First-principles data

We ran r2SCAN+rVV10 on MnNi3Ga2 (space group P-3m1) and found that its volume is 12 Å^3/atom. We ran LAK on K₂CdZrO₄ (space group I-4) (remark: doubtful: it includes the strain energy of another functional's geometry) and found that its formation energy from the elements is -2.4 eV atom⁻¹. When MgFeO4 (space group Pnc2) is calculated with TM, the magnetic moment is 0.3 μ_B/atom. When Au₅Ag (space group Cmmm) is calculated with LDA, the density of states within about 0.2 eV of the Fermi energy is 0.284 states/eV per atom. When AgCuAsO₄ (space group I-4) (+3% [100]/[001] shear strain) is calculated with HSE06 (remark: without LO-TO splitting), the highest-frequency Γ mode without LO–TO splitting is 836 cm-1. When Ag₂In₂STe₃ (space group C2) (under 1.5 GPa pressure) is calculated with PBEsol, the lowest Γ-point phonon frequency excluding acoustic modes (imaginary reported as negative) is 22.75 cm-1. When Hf3TiCN3 (space group Pm-3m) is calculated with MACE-MPA-0 (machine-learned potential) (remark: without LO-TO splitting), the highest-frequency Γ mode without LO–TO splitting is 538 cm-1. When CsInCl₂ (space group R-3m) is calculated with LDA, the single-crystal elastic constant C33 is 23.89 GPa, the single-crystal elastic constant C44 is 15.32 GPa, the ν_VRH is 0.352, the longitudinal sound speed in the polycrystalline material is 2.930 km s⁻¹, the transverse sound velocity v_t of the polycrystalline aggregate is 1.399 km s⁻¹ and the elastic-constant Debye temperature T_D is 144.9 K. We ran HSE06 on BaSrMo₂O₈ (space group Pm) (biaxially strained by +0.8% in the (100) plane) and found that its d_max from Mo to its first coordination shell is 1.785 Å and its lattice strain perpendicular to the (100) planes is -0.886 %. When ScAgSe₂ (space group C2/m) is calculated with PET-OMat-S+D3(BJ) (machine-learned potential), the volume is 23 Å^3/atom. We ran HISS on In₂GaNAs₂ (space group I-4m2) and found that its computed band gap E_g is 0.0 eV. We ran PET-OMat-S (machine-learned potential) on ZnInAlS₄ (space group I-4) (biaxially strained by +3% in the (100) plane) and found that its volume is 24 Å^3/atom. When Ti₂NbZn (space group Fm-3m) is calculated with PBEsol, the density of states within about 0.2 eV of the Fermi energy is 1.022 states/eV per atom, the mean magnitude of the group velocity on the Fermi surface is 2.868 10⁵ m/s, the Voigt–Reuss–Hill shear modulus is 39.70 GPa, the Young's modulus E in the Hill approximation is 108.6 GPa, the single-crystal elastic constant C11 is 164.3 GPa and the single-crystal elastic constant C12 is 122.9 GPa. We ran CAM-B3LYP on Ti₂N₂O (space group I4/mmm) and found that its computed band gap E_g is 4.7 eV. We ran r2SCAN on TiCuAl (space group Imma) and found that its density of states within about 0.2 eV of the Fermi energy is 0.480 states/eV per atom, its DOS spin polarization near E_F is 8.89 %, its maximum site-projected spin moment is 1.070 μ_B, its intraband plasma frequency ω_p (isotropic average) is 3.788 eV and its directionally averaged resistivity–mean free path product is 14.87 10⁻¹⁶ Ω m². When GaInAsSb (space group P3m1) ((11-20)-plane biaxial strain: +1.5%, cell clamped out of plane) is calculated with r2SCAN (remark: without LO-TO splitting), the highest-frequency Γ mode without LO–TO splitting is 244 cm-1. When LaNiAs (space group P6₃/mmc) is calculated with r2SCAN (remark: without LO-TO splitting), the highest-frequency Γ mode without LO–TO splitting is 225 cm-1. When copper aluminium ditelluride (CuAlTe₂) (space group R3m) (+4.5% uniaxial strain parallel to [1-100]) is calculated with rev-vdW-DF2 (remark: without LO-TO splitting), the highest-frequency Γ mode without LO–TO splitting is 339 cm-1. We ran r2SCAN on SrLaCuIn (space group F-43m) and found that its computed band gap E_g is 0.0 eV. We ran PBEsol on stannite copper cadmium germanium selenide and found that its single-crystal elastic constant C44 is 33.10 GPa, its ν_VRH is 0.339, its longitudinal sound speed in the polycrystalline material is 4.123 km s⁻¹, its transverse sound velocity v_t of the polycrystalline aggregate is 2.037 km s⁻¹ and its elastic-constant Debye temperature T_D is 240.4 K. We ran r2SCAN on HfZrNb₂V₄Ge₄ (space group I4mm) and found that its lowest Γ-point phonon frequency excluding acoustic modes (imaginary reported as negative) is 92.19 cm-1. Measurements on YVO4 (I41/a) find a = 5.04, c = 11.24 Å (powder, X-ray diffraction). Measurements on YVO4 (zircon, I41/amd) find a density of 4.25 g/cm³ (calculated from X-ray cell). We ran r2SCAN on scheelite-type yttrium vanadate and found that its density is 4.770 g/cm³, its average nearest-neighbor distance is 1.832 Å, its lattice parameter along the a axis is 5.034 Å, its lattice parameter c is 11.20 Å and its mean nearest-neighbour (NN) distance of vanadium for a coordination number of 4 is 1.727 Å. When HfPt₂Au (space group I4/mmm) (biaxially strained by +0.5% in the (001) plane) is calculated with r2SCAN, the lattice strain perpendicular to the (001) planes is -0.538 %. When CaAuAgSiGe (space group C222₁) is calculated with r2SCAN, the density of states within about 0.4 eV of the Fermi energy is 0.280 states/eV per atom, the highest phonon frequency at q = 0 for the cell used in the calculation is 372.3 cm-1 and the mixing energy relative to CaAuAgGe₂ and CaAuAgSi₂ in the I-4m2 structure is -0.881 meV/atom.